DFT results

| formula | symmetry | method | r2SCAN band gap before spin-orbit correction [eV] | measured |
|---|---|---|---|---|
| monoclinic SrLuAgS3 | #12 | r2SCAN meta-GGA | 1.20 | - |
| monoclinic C10H12BrNO3S | #4 | r2SCAN meta-GGA | 3.66 | - |
| monoclinic Al10Si2O19 | #6 | r2SCAN meta-GGA | 4.68 | - |
| MgSO3·6H2O | R3 | r2SCAN meta-GGA | 5.55 | - |
| monoclinic Sn(OH)Br | #12 | r2SCAN meta-GGA | 2.40 | - |
| RbLiCdO2 | C2/m | r2SCAN meta-GGA | 1.73 | - |
| triclinic C25H31O2Rh | #1 | r2SCAN meta-GGA | 2.32 | - |
| monoclinic Hf2CoRhBi2 | #6 | r2SCAN meta-GGA | 0.81 | - |
| triclinic Sr3B6O11(OH)2 | #2 | r2SCAN meta-GGA | 5.74 | - |
| C16H13Cl2N3S | C2/c | r2SCAN meta-GGA | 1.96 | - |
| C18H17IO3 | P21 | r2SCAN meta-GGA | 1.93 | - |
| orthorhombic Rb3TlTe4 | #71 | r2SCAN meta-GGA | 0.26 | - |
| KMgInBr6 | P-31c | r2SCAN meta-GGA | 3.45 | - |
| La3Bi5O12 | I-43m | r2SCAN meta-GGA | 3.29 | - |
| monoclinic GaP3O9 | #9 | r2SCAN meta-GGA | 6.01 | - |
| tetragonal YAgHg2F8 | #97 | r2SCAN meta-GGA | 1.01 | - |
| monoclinic C34H18O2 | #5 | r2SCAN meta-GGA | 1.83 | - |
| tetragonal Tl2InGaSe4 | #82 | r2SCAN meta-GGA | 2.01 | - |
| monoclinic Ag2In2GeS6 | #9 | r2SCAN meta-GGA | 1.38 | optical gap 2.0 eV (single crystal, 200 K) |
| orthorhombic YOF | #62 | r2SCAN meta-GGA | 5.62 | YOF (R-3m): band gap 7.2 eV (powder) |
| Na2LiAlH6 | Fm-3m | r2SCAN meta-GGA | 3.37 | - |
| orthorhombic RbBa2Cl5 | #71 | r2SCAN meta-GGA | 5.07 | - |
| monoclinic K2P2O5F2 | #15 | r2SCAN meta-GGA | 5.96 | - |
| monoclinic BaYInO4 | #14 | r2SCAN meta-GGA | 3.29 | - |